[r2SCAN+rVV10] TiSbSe3 (#62): net spin moment = 0.20 μB per atom
[r2SCAN+rVV10] CsRb2I2Br (I4/mmm): calculated minimum vertical gap between the valence and conduction bands = 4.38 eV, calculated band gap with SOC = 4.07 eV
[r²SCAN] Ti2WZn (#225): unscreened plasma energy of the conduction electrons = 4.24 eV, lowest plasmon frequency = 15.25 eV, −Re(ε)/Im(ε) at a wavelength of 633 nm = 0.17, solar absorptivity of the opaque material = 39 %, visible light transmission (VLT) through a 10 nm film = 19 %, mean ε2 over 800–2500 nm (interband only, no Drude term) = 39
[r²SCAN] YCuTeS (R-3m): basal-plane hole effective mass = 0.51 m_0, c-axis hole mass m_h,c = 8.0 m_0
[r2SCAN+rVV10] Hf(SeO4)2 (#164): formation energy = -1.49 eV per atom
[r²SCAN] LiAgGeF6 (#163): basal-plane hole effective mass = 7.1 m_0, c-axis hole mass m_h,c = 3.8 m_0
[r²SCAN] CaPdAu2Ga4 (#166): DOS(E_F) (with SOC) = 0.38 per eV per atom
[HSE] Li4AlCr3O8 (P2/m): calculated bandgap energy = 5.16 eV
[r²SCAN] Sr8Ag3Au2 (Cmmm): lightness (L*) = 83, CIELAB a* (+ red, − green) = 4, CIE b* = 12, metric chroma C*_ab = 13
[r²SCAN] Ba2Zn6Sn3 (#189): unscreened plasma frequency = 2.62 eV, r.m.s. Fermi speed = 5.22 ×10⁵ m/s, λ × ρ_0 = 38.7 ×10⁻¹⁶ Ω m², lowest plasma frequency ω_p = 1.87 eV, largest principal value of ω_p = 3.69 eV, ρ_0λ along the best axis = 19.2 ×10⁻¹⁶ Ω m²
[r²SCAN] Cu2NiAl (#59): interband contribution to ε_2 at 0.5 eV = 31, interband contribution to ε_2 at 0.75 eV = 17, interband contribution to ε_2 at 1 eV = 18, interband contribution to ε_2 at 1.25 eV = 25, interband contribution to ε_2 at 1.5 eV = 21, interband contribution to ε_2 at 2 eV = 13
[r²SCAN] LaCu2PuO2Te2 (P4mm): E_hull = 32 meV per atom, cohesive energy (E_coh) = 5.08 eV per atom, density = 8.27 g cm⁻³, SOC-corrected formation energy = -1.935 eV per atom
[r²SCAN] V3W2Ru (P4/mmm): distance between the nearest vanadium and ruthenium atoms = 2.62 angstrom, distance between the nearest vanadium and tungsten atoms = 2.64 angstrom
[r2SCAN+rVV10] Rb2Bi2NpS6 (C2/m): net spin moment = 0.00 μB per atom
[r2SCAN+rVV10] SrCeAgSe3 (Cmcm): electron band mass = 9.50 m_0
[r²SCAN] CaCo2Si2 (#139): unscreened plasma frequency = 4.15 eV, r.m.s. Fermi speed = 5.55 ×10⁵ m/s, λ × ρ_0 = 16.2 ×10⁻¹⁶ Ω m², lowest plasma frequency ω_p = 3.72 eV, largest principal value of ω_p = 4.91 eV, ρ_0λ along the best axis = 12.8 ×10⁻¹⁶ Ω m²
[r²SCAN] GdPtP (P-6m2): abs(m_spin) on Gd (SOC) = 7.06 μB, net spin moment with SOC = 7.20 μB per formula unit
[r²SCAN] NaCd4As3 (R-3m): volume per atom = 24.6 Å^3/atom; vs experiment: volume 24.12 Å³/atom (200 K, diffraction)
[r2SCAN+rVV10] CsNaAgCl3 (#11): energy spacing of the two uppermost valence bands = 0.04 eV
[r²SCAN] LaAgIn (#189): mean Bader basin volume V_Bader of La = 24.4 Å³, mean Bader basin volume V_Bader of Ag = 26.0 Å³, mean Bader basin volume V_Bader of In = 27.3 Å³
[r²SCAN] Sc4PdAg2Ga (#166): unscreened plasma energy of the conduction electrons = 4.48 eV, minimum principal-axis bare plasma energy ħω_p,min = 4.12 eV, lowest plasmon frequency = 11.99 eV, −Re(ε)/Im(ε) at a wavelength of 633 nm = 0.03, solar absorptivity of the opaque material = 45 %, visible light transmission (VLT) through a 10 nm film = 41 %
[r²SCAN] NaYb(BH4)4 (#15): Bader partial charge averaged over Na sites = 0.91 e, Bader partial charge averaged over Yb sites = 2.00 e, Bader partial charge averaged over B sites = 1.76 e, Bader partial charge averaged over H sites = -0.62 e
[r²SCAN] Mg2PdCu (P4/mmm): λ at the reflectance dip = 530 nm, dip reflectance = 60 %
[HSE] Li4IBr2Cl (#31): calculated minimum vertical gap between the valence and conduction bands = 5.93 eV, calculated band gap with SOC = 5.68 eV, calculated smallest same-k valence-to-conduction gap with SOC = 5.68 eV
[r²SCAN] BaSrY4Cu2O10 (#26): E_hull = 21 meV per atom, cohesive energy (E_coh) = 6.12 eV per atom, density = 5.95 g cm⁻³
[r2SCAN+rVV10] Sr5CaS6 (#12): V_zz(Ca) = -0.081 ×10²¹ V/m², Ca quadrupolar asymmetry parameter η_Q = 0.57, magnitude of the Ca quadrupole coupling constant = 0.080 MHz, highest-frequency Ca NQR line = 0.017 MHz
[r2SCAN+rVV10] C13H9N3O (#9): mean Bader basin volume V_Bader of C = 10.3 Å³, mean Bader basin volume V_Bader of H = 5.6 Å³, mean Bader basin volume V_Bader of O = 17.2 Å³, mean Bader basin volume V_Bader of N = 16.6 Å³
[r2SCAN+rVV10] C12H12Cu2O4S4 (P21/c): stiffness coefficient c44 = 19.9 GPa, stiffness coefficient c55 = 16.0 GPa, stiffness coefficient c66 = 20.7 GPa, stiffness coefficient c15 = 3.2 GPa, stiffness coefficient c25 = 12.0 GPa, stiffness coefficient c35 = -4.5 GPa
[r²SCAN] Na2TlRhO4 (#10): O 2p PDOS per atom integrated over occupied states = 5.0, O 2p-band center vs. VBM (occupied states) = -3.52 eV
[r2SCAN shifted to the HSE06 gap] LuAl3(BO3)4 (R32): n_o(589 nm) = 1.75, refractive index n in the crystallographic c direction at λ = 589 nm = 1.69
[r²SCAN] Sr2Cu15Ga2 (#166): Bader partial charge averaged over Sr sites = 1.35 e, Bader partial charge averaged over Cu sites = -0.19 e, Bader partial charge averaged over Ga sites = 0.10 e
[r2SCAN+rVV10] Pt3Rh2Se10 (#164): calculated band gap with SOC = 0.00 eV